Compound  Symmetry  System  observed  Theory  Result
Fe₂Pt₂NiAuCu₂  No. 115  1 + 1 superlattice  -  GGA-PBEsol  energy of formation -0.08 eV/atom
alpha-CuGaO₂  -  -  -  PBEsol+U  mean electron mass 0.37 m_e
PbMgSnSe₃  No. 156  -  -  GGA-PBEsol  density 6.458 g/cm³; mean distance to the nearest neighbour 2.882 Å; lattice constant a 4.134 Å; lattice constant c 10.20 Å; mean distance from Se to its 6 nearest neighbours 2.934 Å
La₄GeSi₃  No. 25  -  -  GGA-PBEsol  theoretical band gap 0.00 eV
SrCaPd₂Ga  No. 3  2 + 2 superlattice  -  r²SCAN  density 5.928 g/cm³; mean distance to the nearest neighbour 2.742 Å; lattice constant a 9.304 Å; lattice constant b 5.813 Å; lattice constant c 9.312 Å; β of the conventional cell 114.1 °
Zn₂SeS  No. 123  3 + 3 superlattice  -  v2-sregTM  density of states within about 0.4 eV of the Fermi level 0.218 states/eV per atom
IrSn4  Ccce  -  IrSn4 (I41/acd): volume 22.66 Å³/atom (diffraction)  PET-MAD-S 1.6 (machine-learned potential)  volume 23.2 Å³/atom
GaSe  -  free-standing 2D crystal, two layers, turned 180°, Se over a deeper Se  -  r²SCAN+D3(BJ)  binding energy of the two layers 0.255 J/m²